We ran r²SCAN+SOC on SrRhGe$_{3}$ (I4mm) (at 5 GPa) and found that its mean atomic volume is 19 A^3/atom.

We ran MACE-MPA-0 (machine-learned potential) on IrB2 (Pmmn) (remark: doubtful: it relaxed to a cell whose proportions differ from the given one's by over 8%) and found that its mean atomic volume is 9 A^3/atom.

When Rb$_{3}$CdH$_{5}$ (I4/mcm) is calculated with DFT-r2SCAN, the mean atomic volume is 21 A^3/atom.

When LaAuGa$_{2}$ (R-3m) (+3% biaxial strain in the (0001) plane) is calculated with DFT-PBEsol, the mean atomic volume is 22 A^3/atom.

We ran MACE-MPA-0 (machine-learned potential) on YP5 (P21/m) (+1.6% uniaxial strain along [010]) and found that its mean atomic volume is 21 A^3/atom.

We ran DFT-r2SCAN on NaCa$_{2}$PO (P4/mmm) and found that its mean atomic volume is 19 A^3/atom.

We ran r²SCAN-L on MoPtAl$_{2}$ (P4/mmm) and found that its mean atomic volume is 15 A^3/atom.

We ran SevenNet-l3i5 (machine-learned potential) on LuAl$_{2}$Ga$_{2}$N$_{5}$ (R3m) and found that its mean atomic volume is 12 A^3/atom.

When Ca$_{2}$PdCu (Fm-3m) is calculated with revTPSS, the mean atomic volume is 22 A^3/atom.

When HfZrZn$_{2}$ (P4/mmm) is calculated with HISS, the mean atomic volume is 18 A^3/atom.

When HfNb$_{2}$Si$_{2}$C$_{5}$ (R3m) is calculated with HISS, the mean atomic volume is 13 A^3/atom.

When InScCu$_{2}$ (Immm) is calculated with HSE12s, the mean atomic volume is 17 A^3/atom. Measurements on InScCu2 (Fm-3m) find a volume of 16.09 Å³/atom (diffraction).

We ran DFT-HSE06 on Cd$_{2}$Hg$_{2}$ZnSe$_{5}$ (R3m) (+2.4% biaxial strain in the (10-10) plane) and found that its mean atomic volume is 29 A^3/atom.

When Sc$_{6}$O (P-31m) (-4.5% uniaxial strain along [0001]) is calculated with DFT-HSE06, the mean atomic volume is 21 A^3/atom.

We ran DFT-HSE06 on monoclinic rubidium potassium sodium iodide (RbK2NaI4) (P2/m, #10) and found that its mean atomic volume is 44 A^3/atom.

We ran PET-OMAD-S (machine-learned potential) on B2 VRu (+1.5% uniaxial strain along [111]) and found that its mean atomic volume is 13 A^3/atom. When unstrained VRu (Pm-3m) is measured, the volume is 13.37 Å³/atom (diffraction).

We ran DFT (LDA) on Cs$_{2}$ZnF$_{5}$ (P4/mmm) (+1% biaxial strain in the (001) plane) and found that its mean atomic volume is 19 A^3/atom.

We ran DFT-r2SCAN on WMnFeAl (F-43m) (+2% biaxial strain in the (001) plane) and found that its mean atomic volume is 13 A^3/atom.

We ran r²SCAN+D3(BJ) on hexagonal Sb$_{2}$Te (+1.6% uniaxial strain along [1-100]) and found that its mean atomic volume is 32 A^3/atom.

When Ag$_{3}$TaSSe$_{3}$ (R3m) (-0.75% biaxial strain in the (0001) plane) is calculated with r²SCAN+D3(BJ)-ATM+SOC, the mean atomic volume is 29 A^3/atom.

When ScNb$_{2}$B$_{4}$ (Immm) is calculated with optB88-vdW, the mean atomic volume is 11 A^3/atom.

When chalcopyrite magnesium germanium diarsenide is calculated with DFT-r2SCAN, the mean atomic volume is 25 A^3/atom.

When RbLaIn$_{2}$Br$_{6}$ (R3) is calculated with DFT-PBEsol, the mean atomic volume is 40 A^3/atom.

We ran WC on SrZrO2S (P4mm) and found that its mean atomic volume is 18 A^3/atom.

When Ti$_{2}$NbIn (P4/mmm) is calculated with r²SCAN+D3(BJ)-ATM, the mean atomic volume is 18 A^3/atom.

When TiSi$_{3}$C$_{4}$ (P-4m2) (at 8 GPa) is calculated with PET-OMat-S (machine-learned potential), the mean atomic volume is 11 A^3/atom.

We ran TM on Mg$_{2}$Be$_{2}$SSe$_{3}$ (P3m1) and found that its mean atomic volume is 20 A^3/atom.

We ran DFT (LDA) on rutile titanium(IV) oxide (P4$_{2}$/mnm) and found that its mean atomic volume is 10 A^3/atom. Experimentally, TiO2 (P42/mnm) has a volume of 10.41 Å³/atom (diffraction).

When zirconium nitride bromide (P4/nmm) is calculated with DFT-PBEsol, the mean atomic volume is 19 A^3/atom. Measurements on ZrNBr (Pmmn) find a volume of 21.37 Å³/atom (diffraction).

We ran DFT-r2SCAN on RbKBaSrI6 (R3) and found that its mean atomic volume is 52 A^3/atom.

When NaRbZnS$_{2}$ (P3m1) is calculated with BEEF-vdW, the mean atomic volume is 27 A^3/atom.

When Sc$_{2}$HfN$_{3}$ (Immm) is calculated with r²SCAN+rVV10, the mean atomic volume is 11 A^3/atom.